Calculated properties

## NaSr7Sn8F48 (space group Fm-3m)
r2SCAN0 results
crystal density: 3.16 g/cm^3
decomposition energy ΔE_d (compound minus competing phases): 52 meV/atom

## Ti3SnO (space group Pm-3m)
r²SCAN results
incompressibility: 136 GPa

## CaAl2O4 (space group P21), compare: structure
PBEsol results
V_PBEsol: 12.74 Å³/atom
E_form at the PBEsol level: -3.075 eV atom⁻¹
lab value: CaAl2O4 (P21/c): volume 12.76 Å³/atom (diffraction), formation enthalpy -2327 kJ/mol (298 K)

## Ag2TeO4 (space group C2/c)
r²SCAN results
crystal density: 7.08 g/cm^3
decomposition energy ΔE_d (compound minus competing phases): -16 meV/atom
crystal binding energy relative to isolated atoms: 3.45 eV atom⁻¹